Ce2ZrO6 [P-3m1] was studied in HSE, where its computed energy band gap equals 3.39 eV. Measurements on TiSn2O4 (P42/mbc) find a band gap of 1.5 eV (powder, surface photovoltage spectroscopy). Within GGA-PBEsol, TiSn2O4 [P42/mbc] is found to have a computed energy band gap of 1.04 eV. SnHgAg2Te2S2 [C2] was studied in HSE, where its computed energy band gap equals 0.65 eV. Ga2P2HCl [P2_1/m] was studied in HSE, where its computed energy band gap equals 2.34 eV. AlMn7Bi3Sr4O24 [R3] was studied in HSE, where its computed energy band gap equals 2.14 eV. Ag3SF [P1] was studied in HSE, where its computed energy band gap equals 0.93 eV. Within HSE06+D3, chalcopyrite BeSiAs2 is found to have a computed energy band gap of 1.56 eV. Ho2SrTe4 [Pnma] was studied in r²SCAN+rVV10 (remark: 4f levels left out), where its computed energy band gap equals 1.08 eV. Within DD-r²SCANH with spin-orbit coupling, TiPbTeO6 [P312] is found to have a computed energy band gap of 3.45 eV. LiBaMg2MnO12P2 [P-3] was studied in HSE, where its computed energy band gap equals 2.11 eV. Al4Ga2AuCu5O12 [P2/m] was studied in HSE, where its computed energy band gap equals 2.90 eV. Within HSE, In9B28N37 [P3] is found to have a computed energy band gap of 0.66 eV. As17H17S23 [P1] was studied in DD-RSH-CAM with spin-orbit coupling, where its computed energy band gap equals 3.50 eV. As measured, BeGeN2 (Pmc21) has a band gap of 4.9 eV (powder, diffuse reflectance). BeGeN2 [Pna21] was studied in r²SCANh, where its computed energy band gap equals 5.01 eV. Experiment gives WCaSr2O6 (P21/c) a band gap of 3.6 eV (powder, diffuse reflectance). monoclinic WCaSr2O6 was studied in HSE, where its computed energy band gap equals 4.65 eV. Within HSE, Ga3Mo3Si2As [C2] is found to have a computed energy band gap of 0.00 eV. Within HSE, AlGeS3 [R-3] is found to have a computed energy band gap of 2.78 eV. Within r²SCAN, MoBi6O12 [R-3] is found to have a computed energy band gap of 2.02 eV. Within HSEsol, CuMgBeAlS4 [Pc] is found to have a computed energy band gap of 4.04 eV. Pm2SeO6 [P2_1/c] was studied in HSE (remark: 4f levels left out), where its computed energy band gap equals 4.83 eV. Within HSE, K3Er2(PO4)3 [C2/c] (remark: 4f levels left out) is found to have a computed energy band gap of 6.91 eV. Within r²SCAN, Al3O3N [R-3m] is found to have a computed energy band gap of 5.01 eV. KCsO [P2_13] was studied in HSE, where its computed energy band gap equals 2.64 eV. Within HSE, CaGe2S5 [Cmce] is found to have a computed energy band gap of 3.10 eV.